crystal, space group, case, method, remark, result, expt.
Ni2Zn2SbAs, #99, -, r²SCAN, -, mean density of states in a window of roughly ±0.4 eV centred on EF 0.372 states/eV per atom, -
alpha-quartz-type beryllium fluoride (0001), -, 5.3 Å film, r²SCAN, -, γ_surf 0.95 J/m², -
Hf2ZrSe3Te3, Cm, -, PBE+D3(BJ), -, mean density of states in a window of roughly ±0.4 eV centred on EF 0.239 states/eV per atom, -
LaYRh6B2, #123, -, SevenNet-l3i5 (machine-learned potential), -, single-crystal elastic constant C44 25.68 GPa, -
ReMoW2S8, -, "S_{W}⁰ center in a sheet, 36-atom cell", GGA-PBEsol, -, electron work function 4.35 eV, -
Al2PAs (11-20), #160, 9.9 Å film, PBE+D3, -, ionization potential 5.47 eV, -
In3GaSe4, -, 2D sheet, r2SCAN+D4, doubtful, ionization potential 6.30 eV, -
platinum ditelluride, -, "(10-10) surface slab, about 10 Å thick", GGA-PBEsol, -, electron work function 4.90 eV, -
ZrSiC2, P3m1, "(11-20) surface, 8.2 Å film", rev-vdW-DF2, "doubtful: the cells may differ in a second way, such as a distortion that only some of them made, so their differences needn't come from the stated change", electron affinity 3.38 eV, -
IrSn4 (110), #68, 5.6 Å film, RPBE, -, calculated Eg 0.00 eV, "bulk IrSn4 (I41/acd): band gap 0 eV (a metal, no gap)"
NbMoReS6, #8, "2D sheet, 1 layer", PBE+D3(BJ), -, energy of cleavage 0.53 J/m², -
In4GaP4As, #8, "As_{P}⁰ center (site 3 of 4), 30-atom cell, from the pure elements", PET-MAD-S 1.6 (machine-learned potential), -, E_form -0.10 eV, -
zinc selenide, -, "(110) surface slab, about 8 Å thick", LDA, -, ionization potential 5.92 eV, -
YMnAl (100), #129, 8.4 Å film, r²SCAN, -, total magnetic moment per atom 0.97 μ_B/atom, -
Al2NP (11-20), #156, 6.9 Å film, GGA-PBE, -, electron affinity 3.92 eV, -
Pt3SSe5, #156, "v_{Se}⁰ center (site 1 of 5), 36-atom cell, from the pure elements", MACE-MPA-0 (machine-learned potential), doubtful: it includes the strain energy of another functional's geometry, E_form 1.17 eV, -
AlNbO4, Cmc21, -, r²SCAN, -, CBM effective mass 2.40 m₀, -
high-temperature clinoenstatite (MgSiO3), C2/c, "(001) surface, 9.8 Å film", GGA-PBEsol, -, ionization potential 6.20 eV, -
α-LiSiNO, -, -, GGA-PBEsol, -, calculated Eg 5.38 eV, -
cotunnite-type lead fluoride (010), -, 7.7 Å film, HSE06@PBE, -, electron affinity 1.94 eV, -
inverse spinel magnesium gallate, #74, "v_{O}⁰ center (next to 3 Ga and 1 Mg), 28-atom cell, from the pure elements", SevenNet-l3i5 (machine-learned potential), -, E_form 5.12 eV, -
LaNi2Ge2, #139, -, GGA-PBEsol, -, cell volume per atom 16.9 Å³/atom, -
β-TaNO (001), #14, 5.1 Å film, LDA, -, γ_surf 1.97 J/m², -
LaNbO4, I41/a, -, MACE-MPA-0 (machine-learned potential), -, cell volume per atom 14.5 Å³/atom, LaNbO4 (C2/c): volume 13.85 Å³/atom (diffraction)
HfSiTe4, Cmc21, "(110) surface, 7.6 Å film", LAK, -, calculated lowest direct bandgap 0.599 eV, -
AlBP2, P-4m2, "neutral B interstitial, 32-atom cell", revPBE, -, M_tot per cell 1 μB; largest local magnetic moment (spin contribution) 0.166 μB, -
Mg2CdZnO4, #156, -, SevenNet-l3i5 (machine-learned potential), -, cell volume per atom 13.4 Å³/atom, -
Si3GeC2O2S2, #1, -, GW (G0W0 from PBE), -, calculated Eg 3.59 eV, -
SnGeO4 (010), #65, 9.8 Å film, WC, doubtful: it includes the strain energy of another functional's geometry, γ_surf 1.26 J/m², -
Ru5Rh2 (100), #12, 4.4 Å film, r²SCAN, -, γ_surf 2.81 J/m², -
Ni2PI (100), #31, 5.2 Å film, r2SCAN+rVV10, doubtful: it includes the strain energy of another functional's geometry, γ_surf 0.53 J/m², -
Al3GaSb3Bi, #25, "Sn_{Al} center (next to 1 Bi and 3 Sb), 1 in 12", r²SCAN, doubtful, energy of substitution 0.98 eV, -